First-principles data

| formula | symmetry | theory | remark | formation energy [eV per atom] | experimental value |
|---|---|---|---|---|---|
| BC2N | Pmm2 | DFT-PBE | - | -0.2 | - |
| Ti3Si3N8 | P-6 | DFT-PBE | - | -1.1 | - |
| Al3Ag | Pm-3m | WC | - | 0.0 | - |
| V3HfSi4 | Pm | DFT (LDA) | - | -0.5 | - |
| LiSi | Fd-3m | DFT (r2SCAN) | - | 0.1 | LiSi (I41/a): formation enthalpy -36.61 kJ/mol, or -0.1897 eV/atom (powder, 298 K) |
| CuNi3Ag2Sn2 | Pmm2 | DFT (r2SCAN) | doubtful: it includes the strain energy of another functional's geometry | 0.0 | - |
| SnZr3O8 | Immm | DFT (r2SCAN) | - | -3.2 | - |
| AlScN2 | P-6m2 | PET-OMat-S (machine-learned potential) | - | -1.4 | - |
| Al2Ga3As2Sb3 | Imm2 | DFT-PBEsol | - | -0.2 | - |
| Al2Ti | I4/mmm | DFT (LDA) | - | -0.3 | - |
| Ga5NSb4 | I-4 | DFT-PBEsol | - | -0.1 | - |
| AlB3P4 | Imm2 | DFT (LDA) | doubtful: it includes the strain energy of another functional's geometry | 0.3 | - |
| corundum-type Ti2O3 | R-3c | DFT (LDA) | doubtful: it includes the strain energy of another functional's geometry | -3.3 | formation enthalpy -1521.6 kJ/mol, or -3.1541 eV/atom (298 K) |
| Mo2W3Si10 | C2/m | DFT-PBEsol | - | -0.5 | - |
| Pb2FeTaO6 | P4/mmm | DFT (LDA) | not the ground state; doubtful: it includes the strain energy of another functional's geometry | -2.1 | - |
| Ti3HfO8 | P-4m2 | DFT-PBE | - | -3.2 | - |
| MgSn2ZnO4 | I4mm | MACE-MPA-0 (machine-learned potential) | doubtful: it includes the strain energy of another functional's geometry | -1.6 | - |
| AlBNSb | R3m | DFT-PBEsol | - | 0.0 | - |
| In2Ga2AlN5 | I-4m2 | DFT-PBEsol | - | -0.5 | - |
| RuIr | P-6m2 | PET-OMat-S (machine-learned potential) | - | 0.0 | - |
| Ga3InP3As | Cm | MACE-MPA-0 (machine-learned potential) | - | -0.4 | - |
| Mo3ReS8 | P-6m2 | PBE+D3(BJ) | - | -0.8 | - |
| ZnHfO3 | Cm | DFT-PBE | - | -2.5 | - |
| Al5PAs3Sb | R3m | DFT-PBEsol | - | -0.4 | - |
| CaCH2Se3Cl | C2/m | DFT (r2SCAN) | doubtful: it includes the strain energy of another functional's geometry | -0.5 | - |
| Sc2InAl2N5 | R-3m | DFT-PBEsol | - | -1.3 | - |
| MoWSe4 | P-6m2 | rev-vdW-DF2 | - | -0.6 | - |
| SiSn | Fm-3m | DFT (LDA) | - | 0.3 | - |
| NiPtSi | P6_3/mmc | DFT-PBE | doubtful: it includes the strain energy of another functional's geometry | -0.5 | - |
| Ru2Ca3O7 | I4/mmm | MACE-MPA-0 (machine-learned potential) | - | -2.0 | - |
| Cr3MoO8 | P2/m | DFT-PBEsol | - | -2.0 | - |
| WTi | Cmmm | DFT (r2SCAN) | - | 0.0 | - |